Ni5PtCoFe [#123], uniaxial strain ε = -2.4% along [110]
functional: DFT (PBE)
lattice parameter a: 3.558 Å
cell length c: 7.298 Å
crystal density: 10.84 g cm⁻³
nearest-neighbor distance averaged over all atoms: 2.486 Å
shortest center-to-vertex distance in the Ni coordination polyhedron: 2.486 Å
d_max from Ni to its first coordination shell: 2.596 Å

Mg3CdO4 [Cm], at 2 GPa
functional: DFT (PBEsol)
lattice parameter a: 10.68 Å
b: 3.558 Å
cell length c: 10.72 Å
crystal density: 4.292 g cm⁻³
nearest-neighbor distance averaged over all atoms: 2.047 Å
shortest center-to-vertex distance in the Cd coordination polyhedron: 2.135 Å

CsRbFe4As4 [Cmmm]
functional: PET-OMat-S (machine-learned potential)
G_Hill: 20.34 GPa
E_Hill: 50.45 GPa

SbAs [#160]
functional: r²SCAN+rVV10
average volume per atom: 25.9 Å³/atom
observed: SbAs (R-3m): volume 25.35 Å³/atom (diffraction)

GeAs2S2Te2 [#8], at 4 GPa
functional: DFT (PBEsol)
lattice parameter a: 12.24 Å
b: 5.395 Å
cell length c: 10.82 Å
crystal density: 5.627 g cm⁻³
nearest-neighbor distance averaged over all atoms: 2.452 Å
shortest center-to-vertex distance in the As coordination polyhedron: 2.233 Å

TaFeO4 [#14]
functional: LAK
remark: not the ground state
largest on-site spin moment: 4.200 μ_B
observed: TaFeO4 (P42/mnm): ordered moment 2.96 μB (for Fe, 77 K)

MnAg2K3F9 [#123]
functional: r2SCAN meta-GGA
magnetic moment per atom: 0.31 Bohr magnetons per atom

tetragonal WSi2 [I4/mmm], -2.4% uniaxial strain along [110]
functional: DFT (PBEsol)
average lateral strain: 0.355 %